compound; space group; system; expt.; functional; remark; result
TaNSe; P21/c; -; -; SevenNet-0 (machine-learned potential); doubtful: it relaxed to a cell whose proportions differ from the given one's by over 8%; bulk modulus 132 GPa
cubic CaF2; -; -; volume 13.50 Å³/atom (100 K, diffraction); DFT (PBE); -; atomic volume 14 Å3/atom
LaLiO6Ti2; I-42m, no. 121; under 6 GPa pressure; -; DFT (PBEsol); doubtful; me* 0.72 m_0
S2Se2TaW; P3m1, no. 156; (0001)-plane biaxial strain: +1%, cell clamped out of plane; -; PBE+D3(BJ); -; "electronic density of states near the Fermi level (within about 0.4 eV) 0.339 states/eV per atom; ΔE vs. the undeformed cell 2.775 meV atom⁻¹; average in-plane normal stress (+ tensile, − compressive) 2.407 GPa"
Fe6NiPt; P4/mmm, no. 123; -; -; DFT (LDA); -; magnetic moment per atom 2.0 μB/atom
K3Ca2Cl7; I4/mmm; -; -; DFT (LDA); doubtful: it includes the strain energy of another functional's geometry; E_f -2.4 eV per atom
Cl6CrV; -; isolated sheet, in-plane strain: +3%, biaxial; -; DFT (PBEsol); -; work function Φ 5.9 eV
BaSr2O3; P-3m1; -; -; AM05; doubtful; hole effective mass mh* harmonically averaged over directions 1.134 m_0
zinc-blende SiGe; F-43m; -; -; GFN1-xTB (tight binding); -; atomic volume 23 Å3/atom
ordered W0.5Mo0.5O3; Amm2, no. 38; -; -; DFT (r2SCAN); without LO-TO splitting; highest optical phonon frequency at Γ 985 cm⁻¹
rock-salt InN; Fm-3m; -; -; DFT (LDA); -; "GH 109.6 GPa; Hill-averaged Young's modulus 275.4 GPa; single-crystal elastic constant C11 305.5 GPa; single-crystal elastic constant C12 130.2 GPa; single-crystal elastic constant C44 127.3 GPa; ν (Hill average) 0.257"
rock-salt TaC; Fm-3m; -1.5% uniaxial strain along [111]; unstrained TaC (Fm-3m): a = 4.45 Å, density 14.4 g/cm³ (X-ray); DFT (PBEsol); -; "cell length a 4.435 Å; D_calc 14.70 g/cm3; mean nearest-neighbour (NN) spacing 2.217 Å; shortest C–neighbor distance in the first coordination shell 2.217 Å; d_max from C to its first coordination shell 2.217 Å; mean lateral strain ε_lat 0.444 %"
PbSi5Ge6; P3m1; +3% uniaxial strain along [0001]; -; DFT (PBE); -; "electronic density of states near the Fermi level (within about 0.4 eV) 0.181 states/eV per atom; ΔE vs. the undeformed cell 6.319 meV atom⁻¹; uniaxial stress (+ tensile, − compressive) 2.346 GPa"
ordered Hg0.25Zn0.75S0.75Se0.25; P3m1, no. 156; -; -; DFT (PBEsol); -; "single-crystal elastic constant C13 45.38 GPa; single-crystal elastic constant C33 133.4 GPa; single-crystal elastic constant C44 22.16 GPa; ν (Hill average) 0.332; polycrystalline longitudinal sound velocity 4.319 km s⁻¹; speed of sound (shear waves, polycrystal) 2.168 km s⁻¹"
FLi2MnO2; Cc, no. 9; -; -; DFT (r2SCAN); -; largest atomic spin magnetic moment 3.335 Bohr magnetons
SrRuO3; Cmcm; -; SrRuO3 (orthorhombic, Pnma): density 6.484 g/cm³; DFT (PBEsol); -; "D_calc 6.646 g/cm3; mean nearest-neighbour (NN) spacing 2.087 Å; cell length a 3.207 Å; b-axis length 9.984 Å; lattice parameter c 7.389 Å; shortest distance between ruthenium and a neighbouring atom 1.934 Å"
As2MgSn; R3m, no. 160; -1.5% [11-20] uniaxial strain; -; r2SCAN+D3(BJ); -; calculated Eg 0.0 eV
S6Sn2V; -; isolated sheet; -; MS2; doubtful; electronic density of states near the Fermi level (within about 0.2 eV) 0.311 states/eV per atom
Ir2PdSi4Ti; Pm, no. 6; -; -; DFT (PBEsol); -; E_f -0.5 eV per atom
ordered GeS0.25Se0.75; Pm, no. 6; under 3 GPa pressure; -; rev-vdW-DF2; -; "d_max from Ge to its first coordination shell 2.594 Å; volumetric strain -7.642 %"
Zr4Co7Ge6; Im-3m; -1.5% uniaxial strain along [001]; -; MACE-MPA-0 (machine-learned potential); -; atomic volume 15 Å3/atom
NiSn; Pnma, no. 62; -2.25% [001] uniaxial strain; -; DFT (LDA); -; min. optical phonon freq. at Γ (imag. as negative) 83.95 cm⁻¹
AuScZn2; Fm-3m, no. 225; -; -; revTPSS; -; "electronic density of states near the Fermi level (within about 0.2 eV) 0.295 states/eV per atom; mean magnitude of the group velocity on the Fermi surface 6.682 10⁵ m/s"
In7N8Y; Cmmm, no. 65; -; -; SevenNet-0 (machine-learned potential); -; atomic volume 13 Å3/atom